crystal & symmetry & case & theory & remark & result & experiment \\
\hline
Au2CoSn & #225 & - & MACE-MPA-0 (machine-learned potential) & - & lowest Γ-point phonon frequency excluding acoustic modes (imaginary reported as negative) 75.01 cm-1 & - \\
Ba3ZrTi2O9 & P4mm & +0.5% uniaxial strain along [001] & DFT-r2SCAN & - & calculated Eg (direct) 2.449 eV & - \\
Zn6SSe5 & #146 & - & r²SCAN+D3(BJ) & - & mean atomic volume 21.8 A^3/atom & - \\
GeSiN2O & #8 & -1.6% biaxial strain parallel to (100) & PET-MAD-S 1.6+D3(BJ) (machine-learned potential) & - & mean atomic volume 12.3 A^3/atom & - \\
BaP2 & P6/mmm & - & DFT (LDA) & doubtful & mean Fermi speed 5.015 10⁵ m/s & - \\
Ga2AlN3 & #156 & - & MACE-MPA-0+D3(BJ) (machine-learned potential) & without LO-TO splitting & ω_max(Γ) 758 cm-1 & - \\
Na2Cu4S3 & #12 & -1.2% biaxial strain parallel to (010) & DFT-PBEsol & - & strain energy Es 1.419 meV atom⁻¹; average in-plane stress (σxx + σyy)/2 (tensile > 0) -1.242 GPa & - \\
HfTi2IrSi4 & Pm & -1.5% biaxial strain in the (001) plane & DFT-PBEsol & - & mean atomic volume 14.6 A^3/atom & - \\
rock salt MgS & - & - & DFT-PBEsol & - & bulk modulus 78 GPa & bulk modulus = 78.9 GPa \\
BiSbS3 & - & sheet & DFT-HSE06 & doubtful & EA 4.99 eV & - \\
cubic perovskite LaCrO3 & - & - & DFT-HSE06 & not the ground state & max. atomic spin moment ms 2.777 Bohr magnetons & LaCrO3 (Pnma): ordered moment = 2.8 μB (powder, for Cr, neutron diffraction) \\
Hf2TaS2Se4 & - & sheet, -0.75% biaxial strain in its plane & DFT-PBEsol & - & density of states within about 0.2 eV of the Fermi energy 0.301 states/eV per atom; strain energy Es 1.302 meV atom⁻¹; avg. in-plane σ2D (tension > 0) -0.750 N/m & - \\
TiMoN2 & #174 & - & DFT-PBEsol & - & mean atomic volume 10.3 A^3/atom & - \\
CdGeSb2Te5 & #156 & +1% biaxial strain parallel to (0001) & rev-vdW-DF2 & - & mean atomic volume 30.6 A^3/atom & - \\
ZrGeO4 & I41/a & +2.4% biaxial strain in the (110) plane & PET-MAD-S 1.6 (machine-learned potential) & - & mean atomic volume 10.8 A^3/atom & unstrained ZrGeO4 (I41/a): volume = 10.41 Å³/atom (diffraction) \\
L12 MnNi3 & #221 & uniaxially strained by +2% along [111] & LDA (VWN) & - & magnetic moment 1.11 μ_B/atom & unstrained Ni0.75Mn0.25 (Pm-3m): saturation moment per atom = 1.02 μB (atomically ordered) \\